Zr8MoWGe6 (I-42m) / HSE06 / calculated band gap: 0.00 eV
Al1 As1 Ga4 Sb4 (Cm, no. 8) / HISS / calculated band gap: 1.19 eV
In8Al4P6Sb3As3 (Cm) / PBEsol / calculated band gap: 0.00 eV
lithium copper titanium telluride (LiCu$_{3}$TiTe$_{4}$) (P$\bar{4}$3m, no. 215) / HSE06 / calculated band gap: 1.79 eV [lab value: band gap 1.34 eV (powder, diffuse reflectance)]
mercury magnesium cadmium telluride (HgMg$_{2}$CdTe$_{4}$) (Cm, no. 8) / HSEsol / calculated band gap: 1.29 eV
Ti3Fe2Al (P4/mmm) / HSE06 / calculated band gap: 0.00 eV
lanthanum zinc silicide (LaZnSi) (P$\bar{6}$m2, no. 187) / HSE06 / calculated band gap: 0.00 eV
C1 Ge1 Mn3 (I4/mcm, no. 140) / PBEsol+DMFT / calculated band gap: 0.00 eV
Sr$_{4}$Mg$_{5}$La intermetallic (P4/mmm, no. 123), (110) face, slab thickness = 8.6 Å / HSE12s / calculated band gap: 0.00 eV
cesium aluminum hydride (CsAlH$_{2}$) (Cmcm, no. 63), (100) face, slab thickness = 14.8 Å / HSE06 / calculated band gap: 0.55 eV
yttrium zinc germanide (Y$_{2}$Zn$_{6}$Ge$_{3}$) (P$\bar{6}$2m, no. 189), (10$\bar{1}$0) face, slab thickness = 12.9 Å / HSE06 / calculated band gap: 0.00 eV
SrPb2Te2Se (Immm) / HSE06 / calculated band gap: 1.53 eV
Al3 As4 Ga2 Sb1 (Imm2, no. 44) / LDA / calculated band gap: 0.65 eV
Ba3Zn2Sn2Pb2 (Cm) / PBEsol / calculated band gap: 0.00 eV
Ba1 Mo1 O6 Sb1 (P312, no. 149) / r2SCAN (remark: doubtful: the cell's symmetry or starting geometry may have kept it from a lower structure) / calculated band gap: 0.00 eV
Sn2SiTeSe2S (Cm) / GLLB-SC / calculated band gap: 1.74 eV
Ba$_{2}$Au intermetallic (I4/mcm, no. 140), (100) face, slab thickness = 15.7 Å / r2SCAN+rVV10 / calculated band gap: 0.00 eV
strontium zirconium tin oxide (Sr$_{2}$ZrSnO$_{6}$) (P2$_{1}$/c, no. 14), (010) face, slab thickness = 11.5 Å / HISS / calculated band gap: 5.10 eV
Ta4Nb4Pb (Imm2) / PBEsol / calculated band gap: 0.00 eV
Sr$_{2}$Ni$_{3}$ intermetallic (P$\bar{3}$m1, no. 164) / SG4 / calculated band gap: 0.00 eV
BaPdCuGa2 (P4/nmm) / r2SCAN+SOC / calculated band gap: 0.00 eV
barium indium bismuth phosphide (Ba$_{2}$In$_{2}$Bi$_{2}$P) (C2/m, no. 12) / HISS / calculated band gap: 0.00 eV
Cu1 Ge1 P1 S1(11$\bar{2}$0) surface (R3m, no. 160), slab thickness = 7.5 Å / HSE06 / calculated band gap: 1.17 eV
Pt$_{2}$Ag$_{3}$ intermetallic (I4/mmm, no. 139) / v2-sregTM / calculated band gap: 0.00 eV